Simulation summary

compound & symmetry & system & method & average volume per atom [Å3/atom] & experiment \\
\hline
cubic V$_{6}$AlSb & Pm$\bar{3}$ & biaxially strained by +1.5% in the (111) plane & PBE & 14.6 & - \\
tetragonal Mn$_{6}$GaGe & P4/mmm & - & PBE & 12.2 & - \\
phi-AgIn$_{2}$ & I4/mcm & biaxially strained by +0.8% in the (001) plane & LDA & 21.3 & unstrained AgIn2 (I4/mcm): volume 22.17 Å³/atom (diffraction) \\
tetragonal Ba$_{2}$Zn$_{3}$As$_{2}$O$_{2}$ & I4/mmm & - & PET-MAD-S 1.6 (machine-learned potential) & 19.2 & - \\
hexagonal ErFeSn & P$\bar{6}$2m & - & PBE & 20.2 & - \\
rock-salt SrS & Fm-3m & - & revPBE & 28.5 & volume 27.26 Å³/atom (diffraction) \\
layered perovskite Sr$_{2}$MoO$_{4}$ & I4/mmm & uniaxial strain ∥ [100]: -1.2% & PBEsol & 13.7 & - \\
tetragonal VSi$_{5}$C$_{6}$ & P$\bar{4}$m2 & P = 7.5 GPa & PET-OMat-S (machine-learned potential) & 10.3 & - \\
zinc-blende SiGe & F$\bar{4}$3m & biaxially strained by -0.5% in the (001) plane & GFN1-xTB (tight binding) & 23.0 & - \\
hexagonal NaSnP & P6$_{3}$mc & - & RPBE & 27.6 & - \\
AlB3N4 & Imm2 & at 4.5 GPa & PBE+D3(BJ) & 9.0 & - \\
In2PAs & P-4m2 & -0.8% biaxial strain in the (110) plane & LDA & 25.9 & - \\
Cu3Pd5 & I4/mmm & - & EAM (force field) & 13.8 & - \\
Pb3Cd2S4Se & R3m & - & PBE & 25.0 & - \\
SrTiO3 & P63/mmc & +2.4% biaxial strain in the (0001) plane & rigid-ion Morse (force field) & 13.0 & unstrained SrTiO3 (Pm-3m): volume 11.85 Å³/atom (diffraction) \\
tetragonal NbZrSi$_{2}$O$_{8}$ & I$\bar{4}$m2 & biaxially strained by -3% in the (110) plane & PBEsol & 10.5 & - \\
rhombohedral PbHgS$_{2}$ & R3m & - & PBE+D3(BJ) & 23.4 & - \\
monoclinic TiNbAl$_{6}$ & C2/m & biaxially strained by -1.2% in the (100) plane & PBEsol & 15.3 & - \\
ZnHgSSe & P3m1 & at 1 GPa & Stillinger-Weber (force field) & 23.7 & - \\
Lu2Sc2Ge3 & P-6m2 & at 6 GPa & PET-OMat-S (machine-learned potential) & 24.0 & - \\
rhombohedral VMnO$_{3}$ & R32 & - & PBEsol & 10.1 & - \\
Pt2Al3 & P-3m1 & at 8 GPa & MEAM (force field) & 15.6 & - \\
epsilon-TiO & - & - & PBE & 10.5 & TiO (Fm-3m): volume 9.89 Å³/atom (diffraction) \\
monoclinic InGaAlN$_{3}$ & Cm & uniaxial strain ∥ [100]: -1.2% & PBE & 12.6 & - \\